According to B3PW91, CdHg4S4Se in R3m, no. 160 has a calculated minimum direct band gap of 0.716 eV. According to r2SCAN meta-GGA, SrZrPd2 in P4/mmm, no. 123 (under biaxial strain of -0.5% in the (001) plane) has a lattice parameter a of 3.434 Å, an average distance from each atom to its closest neighbor of 2.949 Å, a shortest bond length from Zr to its first coordination sphere of 2.818 Å and a maximum distance from Zr to its first-shell neighbors of 2.818 Å. According to HSE06+D3, CH4 in I-43m (at 1.5 GPa) (remark: without LO-TO splitting) has a maximum zone-center phonon frequency (no LO-TO splitting) of 3187 cm⁻¹. According to MACE-MPA-0 (machine-learned potential), Ba4B2O6BrCl in P3m1, no. 156 has an isotropic shear modulus μ (Hill approximation) of 18.88 GPa, a VRH Young's modulus of 48.98 GPa, a highest Γ-point phonon frequency of the simulation cell of 1163 cm⁻¹, a formation energy referenced to the P-3m1 phases of Ba2BO3Br and Ba2BO3Cl of 1.701 meV per atom, a Poisson's ratio from the Hill-averaged bulk and shear moduli of 0.297 and a vL (polycrystal) of 3.873 km/s. At the PET-OMat-S (machine-learned potential) level, Ti2Co2Ag in Immm (remark: without LO-TO splitting) shows a maximum zone-center phonon frequency (no LO-TO splitting) of 309 cm⁻¹. According to r2SCAN+rVV10, GaGeTe in C2/m, no. 12 (+0.75% axial strain in the [100] direction) has a total energy per atom referenced to zero strain of 0.433 meV per atom and a uniaxial stress σ (positive in tension) of 0.670 GPa. According to HSE06 hybrid DFT, 8H-ZnS in P63mc (-3.6% biaxial strain in the (10-10) plane, other dimensions held) has a lowest zone-centre optic mode frequency (negative when imaginary) of 31.27 cm⁻¹. According to DFT (PBEsol), MgCd5Se2Te4 in P3m1, no. 156 has a calculated minimum direct band gap of 0.429 eV. At the r2SCAN meta-GGA level, Sc2Sn in I4/mmm, no. 139 shows an average volume per atom of 23.1 Å³/atom. According to HSE06 hybrid DFT, ordered In0.5Ga0.5S in I4/mcm, no. 140 has a heat of formation of -0.59 eV/atom. At the PBEsol+SOC level, ordered Hf0.25Ti0.75N in Pmmm, no. 47 (remark: doubtful: it includes the strain energy of another functional's geometry) shows a heat of formation of -1.92 eV/atom. At the r2SCAN meta-GGA level, Sc4O in Pm-3m, no. 221 shows an average volume per atom of 18.9 Å³/atom. According to r2SCAN meta-GGA, Ba2BiNbO6 in R-3, no. 148 (under biaxial strain of +2% in the (0001) plane) (remark: without LO-TO splitting) has a maximum zone-center phonon frequency (no LO-TO splitting) of 728 cm⁻¹. According to r2SCAN+rVV10, KSnHI2 in P2_1/m, no. 11 (using the KSnFI2 cell parameters) (remark: without LO-TO splitting) has a maximum zone-center phonon frequency (no LO-TO splitting) of 1477 cm⁻¹. According to DFT (PBEsol), CdWN2 in P6_3mc, no. 186 (using the ZnWN2 cell parameters) has a density of states N(E) averaged over approximately EF ± 0.2 eV of 0.066 states/eV per atom. At the MACE-MPA-0 (machine-learned potential) level, MgCd2ZnO4 in R3m, no. 160 shows a lowest zone-centre optic mode frequency (negative when imaginary) of 33.65 cm⁻¹. According to HSE06+D3(BJ), PdNb2S4Se2 in C2/m, no. 12 (+1% axial strain in the [010] direction) has a density of states N(E) averaged over approximately EF ± 0.2 eV of 0.139 states/eV per atom, a total energy per atom referenced to zero strain of 0.923 meV per atom and a uniaxial stress σ (positive in tension) of 1.510 GPa. According to r2SCAN meta-GGA, Sr5Ca3Ru2N8 in P1, no. 1 has a ρ of 4.772 g cm⁻³, an average distance from each atom to its closest neighbor of 2.181 Å, a lattice parameter a of 6.212 Å, a b of 6.259 Å, a length of lattice vector c of 8.844 Å and an average distance from Ca to its 4 nearest neighbors of 2.456 Å. At the r2SCAN+D4 level, NaLi2AgI4 in I-42m (-4.5% uniaxial strain along [110]) shows a total energy per atom referenced to zero strain of 2.607 meV per atom and a uniaxial stress σ (positive in tension) of -0.546 GPa. According to HSE06 hybrid DFT, RbYRuH6 in F-43m, no. 216 has an electron effective mass m* of 0.93 m0. According to GFN1-xTB (tight binding), InGaAl2P4 in P-42m, no. 111 (+2.4% axial strain in the [001] direction) has an average volume per atom of 22.9 Å³/atom. At the HSE06 hybrid DFT level, V2B3 in Cmcm, no. 63 (under biaxial strain of -1% in the (001) plane) shows a density of states N(E) averaged over approximately EF ± 0.2 eV of 0.287 states/eV per atom, a total energy per atom referenced to zero strain of 3.831 meV per atom and a mean biaxial stress (tension positive) of -7.754 GPa. According to PET-OMat-S (machine-learned potential), Sr2PdIn3 in Cm has an isotropic shear modulus μ (Hill approximation) of 15.60 GPa, a VRH Young's modulus of 41.44 GPa, a Poisson's ratio from the Hill-averaged bulk and shear moduli of 0.328, a vL (polycrystal) of 3.160 km/s, a speed of sound (shear waves, polycrystal) of 1.599 km/s and a ΘD (elastic) of 174.9 K. Experimentally, K2PtCl4 (P4/mmm) has a volume of 29.23 Å³/atom (diffraction). According to DFT (PBEsol), K2PtCl4 in P4/mmm, no. 123 has an average volume per atom of 28.5 Å³/atom. According to TPSS, SrMgZnAl2 in Imm2, no. 44 has an average volume per atom of 22.5 Å³/atom. According to DFT-LDA, HfTa2W3 in P-3m1, no. 164 (using the TiTa2W3 cell parameters) has a calculated electronic band gap of 0.00 eV. At the rVV10 level, HfPtS4 in P-3m1, no. 164 (under biaxial strain of +1% in the (0001) plane) shows a lowest zone-centre optic mode frequency (negative when imaginary) of 28.05 cm⁻¹. At the BLYP+D3(BJ) level, BN in F-43m, no. 216 (under biaxial strain of -1% in the (111) plane) shows a total energy per atom referenced to zero strain of 3.967 meV per atom and a mean biaxial stress (tension positive) of -10.71 GPa. At the r2SCAN meta-GGA level, La4IrIn3 in Pmm2, no. 25 shows a density of states N(E) averaged over approximately EF ± 0.2 eV of 0.902 states/eV per atom. According to r2SCAN meta-GGA, TiGeO4 in I-4m2, no. 119 (under biaxial strain of -2% in the (001) plane) has a total energy per atom referenced to zero strain of 9.322 meV per atom and a mean biaxial stress (tension positive) of -6.756 GPa. According to DFT (PBEsol), SrAg2Zn in R-3m, no. 166 has an average volume per atom of 23.5 Å³/atom. According to PBEsol0, Na2Ga2S2TeSe in Pm, no. 6 (using the In2Ga2S2TeSe cell parameters) has a calculated electronic band gap of 2.41 eV.